First-principles data

With PET-OMat-S (machine-learned potential), we obtain for CaHgAl4Ge2 (R-3m) (remark: without LO-TO splitting) a highest Γ-point phonon frequency of 292 1/cm.

Calculations on Ca4Au4AlCd (Pmmm) with AM05 (remark: doubtful: it includes the strain energy of another functional's geometry) yield a ΔE_f of -0.62 eV/atom.

With mBEEF, we obtain for NpNi2Si2 (I4/mmm) (biaxial ε_∥ = +1.5%, (110) plane) an average DOS within approximately ±0.4 eV of the Fermi level of 0.924 states/eV per atom, a spin polarization near the Fermi level of -8.04 % and a largest single-site spin moment (m_max) of 3.421 μ_B.

With r2SCAN+D3(BJ), we obtain for In2Ga4SeS5 (Cm) (shear strain of +3.6% between the [010] and [100] directions) a directionally averaged hole effective mass (harmonic mean) of 0.401 m₀, an E_strain of 1.631 meV/atom and a shearing stress of 0.607 GPa.

Calculations on copper niobium sulfide (Cu3NbS4) (I-42m) with PBEsol yield an atomic volume of 18.2 Å³/atom. When Cu3NbS4 (P-43m) is measured, the volume is 20.80 Å³/atom (294 K, diffraction).

With HSE06+BSE, we obtain for C10H6Al2F4N4 (C2/m) a binding energy of the first direct exciton of 1.560 eV, an energy of the lowest optically active exciton of 3.479 eV and a BSE refractive index at 589 nm of 1.762.

With MS2, we obtain for W2Ir3Co3 (P-6m2) a theoretical energy band gap of 0.00 eV.

With r2SCAN+D3(BJ), we obtain for Ga4Se3S (P6_3mc) (under 4.5 GPa pressure) a theoretical energy band gap of 1.17 eV.

With PBEsol, we obtain for CrPt6Mn (P4/mmm) a net spin moment of 0.84 μ_B/atom.

Calculations on LaIrSiP (P4/nmm) with PET-OMat-S (machine-learned potential) (remark: without LO-TO splitting) yield a highest Γ-point phonon frequency of 516 1/cm.

With PBEsol, we obtain for Mn3CoNi4 (P4/mmm) (+3% biaxial strain parallel to (001), zero out-of-plane strain) (remark: doubtful) an E_strain of 21.82 meV/atom.

Calculations on SrNiSO6 (P312) with HSE06 yield a theoretical E_g (direct) of 3.100 eV.

With PBEsol, we obtain for Mn3FeNi2 (P4/mmm) an average DOS within approximately ±0.2 eV of the Fermi level of 0.953 states/eV per atom, a spin polarization near the Fermi level of 8.56 %, a largest single-site spin moment (m_max) of 3.390 μ_B, a MAE per atom (> 0 for easy axis) of 0.001 meV/atom, a MAE per unit volume (positive for easy-axis anisotropy) of 0.018 MJ/m³ and an orbital moment m_orb of the most strongly magnetic element of 0.013 μ_B.

With r2SCAN, we obtain for KNaSrCaI6 (R3) (uniaxial strain ε = +2% along [11-20]) an atomic volume of 44.2 Å³/atom.

With evGW0@PBEsol, we obtain for BaSr3O8 (Fmmm) (-3% uniaxial strain along [001]) a theoretical energy band gap of 5.24 eV.

With HSE06@PBE, we obtain for Al4GaNP4 (Imm2) (uniaxial ε_[001] = +2%, ε_⊥ = 0) a theoretical E_g (direct) of 1.399 eV.

Calculations on PdPt2Sb2 (R-3m) (-1% uniaxial strain along [11-20]) with WC yield an average DOS within approximately ±0.2 eV of the Fermi level of 0.376 states/eV per atom.

Calculations on TiCoCu (I4mm) with PBEsol yield an average DOS within approximately ±0.2 eV of the Fermi level of 0.787 states/eV per atom, an average electron speed at the Fermi level of 2.078 10⁵ m/s, a spin polarization near the Fermi level of -10.51 % and a largest single-site spin moment (m_max) of 0.430 μ_B.

Calculations on zinc oxide (ZnO) (R3m) (biaxial ε_∥ = -3%, (10-10) plane) with CHGNet 0.3.0 (machine-learned potential) yield an E_strain of 10.07 meV/atom and an average in-plane stress (σ_xx + σ_yy)/2 (tensile > 0) of -4.281 GPa.

With HISS, we obtain for helium (He) (Fm-3m) a theoretical E_g (direct) of 22.21 eV.

With HSE06, we obtain for CdLa2MnO6 (R-3) a unit cell dimension a of 5.765 angstrom, a lattice parameter c of 13.40 angstrom, a theoretical density of 6.990 g/cm3 and an avg. NN distance r_NN of 2.027 angstrom.

With HSE06, we obtain for GaB2NP2 (P3m1) (cell parameters taken from GaB2NAs2) a K_0 of 109 GPa.

With PBEsol, we obtain for BaSrCrSnO6 (F-43m) (-3% biaxial strain in the (001) plane) a net spin moment of 0.20 μ_B/atom.

Calculations on Ag2TiS2Te (Cmc2_1) with HSE06 yield a ΔE_f of -0.60 eV/atom.

With r2SCAN, we obtain for BaMn2PSb (I4mm) (ferromagnetic (100) sheets with alternating magnetization) (remark: doubtful: it includes the strain energy of another functional's geometry) an energy relative to the FM-initialized state of -574.2 meV per Mn atom.

Calculations on NiAs-type aluminum arsenide with PBEsol yield an atomic volume of 18.1 Å³/atom. In the lab, AlAs (F-43m) shows a volume of 22.67 Å³/atom (diffraction).

With r2SCAN, we obtain for LiSr2AgP2 (Pmma) an atomic volume of 22.8 Å³/atom.

Calculations on Rb2PdO2 (Immm) with HSE06 yield a theoretical energy band gap of 3.03 eV.

With r2SCAN, we obtain for TiV2NiSi2 (R-3m) (biaxial ε_∥ = -3%, (0001) plane) a unit cell dimension a of 3.613 angstrom, a lattice parameter c of 24.00 angstrom, a theoretical density of 4.858 g/cm3, an avg. NN distance r_NN of 2.422 angstrom, a minimum first-shell distance around Ti of 2.601 angstrom and a distance from Ti to its farthest first-shell neighbor of 2.927 angstrom.

With PBEsol, we obtain for calcium orthostannate (Ca2SnO4) (Pbam) (biaxial ε_∥ = -1.5%, (001) plane) an atomic volume of 12.7 Å³/atom. In experiments on unstrained Ca2SnO4 (Pbam), the volume is 13.02 Å³/atom (diffraction).

Calculations on NbFe2 (Fd-3m) with revTPSS (remark: doubtful: it includes the strain energy of another functional's geometry) yield a ΔE_f of -0.10 eV/atom. Measurements on NbFe2 (P63/mmc) find a formation enthalpy of -0.21249 eV/atom (298 K).

Calculations on La2FeIr4Ge3 (P-4m2) with optB88-vdW (remark: not the ground state) yield a net spin moment of 0.25 μ_B/atom.